Within CAM-B3LYP, Cd<sub>3</sub>Hg<sub>2</sub>S<sub>5</sub> in R3m (under uniaxial strain of -3% in the [0001] direction) is found to have a theoretical minimum direct band gap of 3.622 eV, a strain energy per atom of 5.675 meV/atom and a uniaxial stress (tension positive) of -2.296 GPa.
Within HSEsol, MgZnSSe in R3m (+3% biaxial strain in the (10-10) plane) is found to have a theoretical minimum direct band gap of 2.280 eV.
tetragonal yttrium oxyfluoride (sheared by +4.5% between the [110] and [001] axes) was studied in LDA, where its theoretical minimum direct band gap equals 5.059 eV. Measurements on unstrained YOF (R-3m) find a band gap of 7.2 eV (powder).
Within HSE06, HfS<sub>4</sub>Ti in C2/c is found to have a theoretical minimum direct band gap of 1.374 eV.
Rb2LiRhBr6 in P-3m1 (+3% uniaxial strain along [11-20]) was studied in r2SCAN, where its theoretical minimum direct band gap equals 1.775 eV.
In<sub>2</sub>AlGaS<sub>6</sub> in P1 was studied in PBEsol+D3(BJ), where its theoretical minimum direct band gap equals 1.604 eV.
MgCdSTe in Pmm2 (-1.5% biaxial strain in the (001) plane) was studied in revPBE0, where its theoretical minimum direct band gap equals 2.635 eV.
Within HISS, HfSH2 in R3m (on the lattice of HfSeH2) is found to have a theoretical minimum direct band gap of 1.765 eV.
SeTe<sub>7</sub>Zn<sub>8</sub> in P3m1 (-3% equibiaxial strain in (10-10)) was studied in DD-r2SCANH, where its theoretical minimum direct band gap equals 1.803 eV.
Ba<sub>2</sub>BiO<sub>6</sub>Sc in R-3 was studied in WC, where its theoretical minimum direct band gap equals 2.004 eV.
Within HSE06, Al<sub>2</sub>As<sub>4</sub>Ca<sub>3</sub> in C2/c (-1.2% equibiaxial strain in (010)) is found to have a theoretical minimum direct band gap of 1.668 eV, a strain energy per atom of 2.536 meV/atom and a mean biaxial stress (tension positive) of -1.435 GPa.
HfNa<sub>2</sub>Rb<sub>2</sub>Te<sub>4</sub> in C222 (constrained to the Cs<sub>2</sub>Na<sub>2</sub>HfTe<sub>4</sub> lattice) was studied in evGW0@r2SCAN, where its theoretical minimum direct band gap equals 3.920 eV.
Cd8SeTe7 in P-42m was studied in GW (G₀W₀@r2SCAN), where its theoretical minimum direct band gap equals 1.600 eV.
Hf4ZrS6Se4 in P3m1 was studied in HSEsol, where its theoretical minimum direct band gap equals 1.969 eV.
Within r2SCAN, silver(I) telluride (Ag<sub>2</sub>Te) in Cmcm is found to have a theoretical minimum direct band gap of 0.589 eV.
La<sub>2</sub>O<sub>2</sub>PSbZn<sub>2</sub> in P4mm (under uniaxial strain of +1.5% in the [100] direction) was studied in r2SCAN+SOC (remark: doubtful: the gap is so narrow that the bands may be crossed or inverted), where its theoretical minimum direct band gap equals 0.143 eV.
Within TPSSh, LiH in R3m (-4.5% biaxial strain in the (0001) plane, other dimensions held) is found to have a theoretical minimum direct band gap of 4.379 eV, a strain energy per atom of 19.35 meV/atom and a mean biaxial stress (tension positive) of -7.171 GPa.
Within DD-r2SCANH, H<sub>2</sub>S<sub>3</sub>SeY<sub>2</sub> in Pm is found to have a theoretical minimum direct band gap of 3.957 eV.
Within B1WC, Ba<sub>2</sub>CF<sub>2</sub>N<sub>2</sub> in P-3m1 is found to have a theoretical minimum direct band gap of 5.042 eV.
Within DD-RSH-CAM, Ga<sub>2</sub>InN<sub>4</sub>Y in I-4 (-1.2% equibiaxial strain in (001)) is found to have a theoretical minimum direct band gap of 3.014 eV.
ThCdNAs in R-3m (+1.5% uniaxial strain along [11-20], other dimensions held) was studied in revPBE0+SOC, where its theoretical minimum direct band gap equals 1.793 eV, its strain energy per atom equals 2.258 meV/atom and its uniaxial stress (tension positive) equals 2.263 GPa.
Within r2SCAN, Cd<sub>2</sub>OSe in I-42d is found to have a theoretical minimum direct band gap of 0.292 eV.
K2AuH5 in I4mm was studied in TASK, where its theoretical minimum direct band gap equals 2.816 eV.
IrNbPb in F-43m (constrained to the NbIrSn lattice) was studied in LDA, where its theoretical minimum direct band gap equals 1.193 eV.